DFT results

Mn₃Co₂Te₆ (R3̄)
functional: PBEsol
elastic constant C13: 49.63 GPa
elastic constant C33: 111.7 GPa
elastic constant C44: 48.24 GPa
highest zone-centre vibration of the computed cell: 214.7 cm⁻¹
largest spin moment on one atom: 3.224 μB
energy of mixing from Co5Te6 and Mn5Te6 in the R-3 structure: 13.10 meV/atom

HfTaNb₆ (Amm2), Mn on the Ta site, dopant: Mn, 16.7%
functional: r2SCAN
lattice constant a: 4.616 Å
lattice constant b: 6.702 Å
lattice constant c: 9.480 Å
mean distance from the doped site to its 14 nearest neighbours: 3.010 Å
change in volume per atom: -0.975 %

Zn₆S₂SeTe₃ (Cm)
functional: DD-PBE0+SOC
calculated widest gap near the Fermi level: 1.436 eV
calculated gap between filled and empty levels: 1.436 eV

V₅CrPd₂ (P4̄m2)
functional: rev-vdW-DF2
remark: doubtful
magnetic moment: 0.1 μB per atom

Ga₂Al₂AsSb₃ (Cm)
functional: PET-MAD-S 1.6 (machine-learned potential)
bulk modulus: 54 GPa

Mn8In (I4/mmm)
functional: BEEF-vdW
density of states within about 0.4 eV of the Fermi level: 1.283 states/eV per atom

Zr3Ru2NiGa3 (P-62m)
functional: r2SCAN
density of states within about 0.2 eV of the Fermi level: 0.619 states/eV per atom

B₂PAs (I4̄2d)
functional: HISS
calculated smallest direct gap: 2.422 eV

vacancy-ordered double perovskite Rb2TeI6 (P4/mnc), neutral I vacancy (3-fold site), 36-atom cell
functional: HSE06
calculated widest gap near the Fermi level: 1.248 eV
calculated gap between filled and empty levels: 1.248 eV
net spin moment of the cell: 1 μB
largest spin moment on one atom: 0.400 μB
experimental value: undoped Rb2TeI6 (P4/mnc): optical gap 1.43 eV (optical)

NbPt₂ (Immm)
functional: optPBE-vdW
density of states within about 0.4 eV of the Fermi level: 0.568 states/eV per atom

In₅N₂As₂Sb (Cm), neutral As monovacancy (site 2 of 2), vs. pure elements, 30 atoms/cell
functional: PET-MAD-S 1.6 (machine-learned potential)
formation energy: 1.1 eV

Fe₂Si₈As₃P₅ (P1)
functional: M06-HF
calculated band gap: 5.5 eV